Crystal & Symmetry & Case & Functional & Remark & Result & expt. \\
\hline
Hf3MnPt12 & P4/mmm & - & r²SCAN & - & density 19.23 g/cm³; E_hull (compound itself excluded from the hull) -2 meV per atom; cohesion energy 6.66 eV atom⁻¹; DOS(E_F) 0.43 per eV per atom & - \\
rock-salt magnesium selenide & Fm-3m & - & r²SCAN & - & density 4.18 g/cm³; E_hull (compound itself excluded from the hull) 11 meV per atom; cohesion energy 3.58 eV atom⁻¹ & density = 4.21 g/cm³ (rock salt); MgSe (phase not stated): cohesive energy = 662 kJ/mol (heats of formation) \\
Cs2Se & Pnma & - & HSE & - & calculated direct band gap 2.92 eV & - \\
In3SbTe2 (IST) & I4/mmm & spin-orbit: if heavy & Eliashberg theory (on r2SCAN's linear response, with PBEsol's spin-orbit correction) & - & r2SCAN superconducting coherence length in the clean limit, including any spin-orbit correction 2119 nm; λ⟨ω²⟩ (r2SCAN, with any SOC correction) 52 meV² & - \\
CuMg2InS4 & I-42m & - & HSE06 with spin-orbit coupling, on the junction's k-mesh & - & calculated band gap of the junction material with spin-orbit coupling 2.39 eV & - \\
In4As3P & Pmm2 & - & r2SCAN+rVV10 & - & bulk elastic modulus 63 GPa & - \\
Sr3Ga3TaSi2O14 (STGS) & P321 & - & r2SCANh & - & static dielectric constant 13 & static permittivity = 17.9 (Ca3Ga2Ge4O14 type, single crystal, along c) \\
spinel zinc gallate & Fd-3m & - & HSE06 with spin-orbit coupling where it matters, over all directions & - & average electron effective mass 0.28 mₑ & - \\
Zr4In2N & I4_1/amd & - & r²SCAN & - & net magnetic moment μ 0.0 μB/atom & - \\
Ru3Si (101) surface & P4/mmm & - & r²SCAN & - & work function 4.8 eV & - \\
BeZnGe2As4 & I-4 & - & r2SCANh & - & calculated energy gap 1.4 eV & - \\
TaTe3 & Cmcm & - & the Boltzmann equation for a metal (r2SCAN, scaled by Ziman's formula, with PBEsol's spin-orbit correction) & - & phonon-limited resistivity at 77 K from the Ziman formula (r2SCAN, including any spin-orbit correction) 12.68 uOhm cm & - \\
CdZrN2 & P3m1 & - & HSE & - & calculated direct band gap 2.37 eV & - \\
Bi4Se2S & R-3m & - & vdW-DF3-opt2 & - & calculated energy gap 0.0 eV & - \\
Hf3GaC & Cmcm & - & r²SCAN & - & formation energy from the elements -0.8 eV atom⁻¹ & - \\
ScRuB2 (201) surface & Pnma & - & r²SCAN & - & E_surf 2.5 J/m2 & - \\
Sr3Os2O9 & R-3m & - & r²SCAN & - & maximum local moment m_max 0.64 Bohr magnetons; μ_0M_s 0.00 T; absolute value of the spin polarization at E_F 0.00 %; energy change from FM to the most stable non-FM ordering -77 meV per magnetic atom & - \\
PdB2O4 & I-42d & - & r2SCAN0 & without LO-TO splitting & maximum zone-center phonon frequency (no LO-TO splitting) 1224 cm-1 & - \\
SrZnB2O5 & C2 & - & perturbation theory (r2SCAN) & - & ε_∞ (AMSET input) 2.9 & - \\
Cd2OSe & I-42d & - & TASK & - & calculated offset of the lowest direct gap above the band gap from the TASK meta-GGA 0.00 eV & - \\
CdSiAsP & I2_12_12_1 & - & strained cells' levels (r2SCAN, without spin-orbit coupling) & - & electron deformation potential 1.7 eV & - \\
Lu3Cu4Si4 & Immm & - & r²SCAN & - & bulk elastic modulus 122 GPa & - \\
ZnBeO2 & Pna2_1 & temperature: 300 & r²SCAN & - & κ_L along c at 300 K (r2SCAN-BTE) 24.23 W/(m K) & - \\
HoPdZn & P-62m & - & r²SCAN & - & formation energy from the elements -0.8 eV atom⁻¹ & - \\
Pr3PS2 & Immm & - & r²SCAN & 4f moments left out & net magnetic moment μ 0.0 μB/atom & - \\
CoAl6 & Cmcm & - & r2SCAN+rVV10, from the optical spectrum & - & free-carrier plasma frequency ω_p 4.83 eV & - \\
YCo5 (10-10) surface & P6/mmm & - & r²SCAN & - & E_surf 1.9 J/m2 & - \\
ordered inverse spinel magnesium orthotitanate & - & - & r²SCAN & - & bulk elastic modulus 160 GPa & Mg2TiO4 (alloy, Fd-3m): bulk modulus = 175 GPa (synchrotron XRD in diamond-anvil cell to 14.9 GPa) \\
Ca4ZrN4 & P-1 & - & Meep, on r2SCAN with the gap of HSE06 & - & efficiency of one zone of a flat lens at a wavelength of 365 nm 24.5 % & - \\
Er2Sn2O7 (erbium stannate) & Fd-3m & - & HSE & 4f levels left out & calculated direct band gap 4.51 eV & - \\
Hg8Bi & P-1 & (01-1) surface & r2SCAN+rVV10 & - & work function 4.3 eV & - \\
Mn12Fe17 & I-43m & - & r2SCAN+DMFT at 600 K with a fixed double counting, paramagnetic, with an assumed rate for phonons & - & ρ(T = 600 K) calculated within DMFT 103 uOhm cm; S (DMFT, 600 K) -10.4 μV/K & - \\